First-principles data

GW (G0W0 from PBEsol) gives GeBi4Te7 (#164) (uniaxially strained by -2.4% along [11-20]) a calculated E_g of 0.8 eV. As measured, unstrained GeBi4Te7 (P-3m1) has a band gap of 0.21 eV (powder, temperature dependence of resistivity in the intrinsic region).
r²SCAN gives the Ni-Cu-Ti compound Ni2CuTi (#139) a calculated E_g of 0.0 eV.